Benchmark for V4CP2 (P-62m)

Lattice constant c. Calculations give 3.158 Å with PBE. In the lab it is 3.166 Å (X-ray diffraction).

Lattice constant a. Calculations give 9.545 Å with PBE. In the lab it is 9.567 Å (X-ray diffraction).